Computed values

At the vdW-DF level, monoclinic BaCaN12 (Pm) shows an E_f of -0.27 eV atom⁻¹.
At the SCAN+rVV10 level, monoclinic Y4HfZrN6 (C2/m) shows an E_f of -2.08 eV atom⁻¹.
According to GGA-PBEsol, Cd5HgS5Se (P3m1) has an E_f of -0.56 eV atom⁻¹.
At the GGA-PBEsol level, orthorhombic Al2PSb (Pmc21) shows an E_f of -0.30 eV atom⁻¹.
According to DFT-LDA, rhombohedral Ge2S3 (R-3) (remark: doubtful: it includes the strain energy of another functional's geometry) has an E_f of -0.24 eV atom⁻¹.
At the HSE level, YAg2 (I4/mmm) shows an E_f of -0.35 eV atom⁻¹. Experimentally, it has a formation enthalpy of -79.8 kJ/mol (high-temperature direct synthesis calorimetry).
At the r²SCAN level, Li2BaBiP (I4mm) shows an E_f of -0.85 eV atom⁻¹.
At the r2SCAN+SOC level, hexagonal ZrW2C (P63/mmc) shows an E_f of 0.06 eV atom⁻¹.
According to SevenNet-l3i5 (machine-learned potential), BaSrCl4 (R-3m) has an E_f of -2.56 eV atom⁻¹.
At the PET-OMat-S (machine-learned potential) level, GaB4P5 (R3m) shows an E_f of -0.26 eV atom⁻¹.
According to GGA-PBEsol, trigonal Zr2VMo3N6 (P312) has an E_f of -0.99 eV atom⁻¹.
According to r2SCAN+rVV10, monoclinic CsKPb2O3 (C2) has an E_f of -1.43 eV atom⁻¹.